Compound	Symmetry	Case	Functional	Volume [Å³/atom]	expt.
LaLu3N2Se2F2	Cm	-1% biaxial strain in the (010) plane	PBEsol	18.2	-
SrPbS2	R-3m	-	r2SCAN	27.3	-
Pb2GeSn	R-3m	-	r2SCAN	35.3	-
tetragonal Ga2AgLiS4	I-42m	-1.2% (001) biaxial strain	PBEsol	19.9	-
Pd2AsTe	P-6m2	-	HSE06	19.4	-
cubic ZnZr3N	Pm-3m	-	MS1	17.5	-
L12 Pt3Ni	-	-	r²SCAN-L	14.6	-
tetragonal Ni2YSi2	I4/mmm	-	HSE06	14.8	volume 14.97 Å³/atom (diffraction)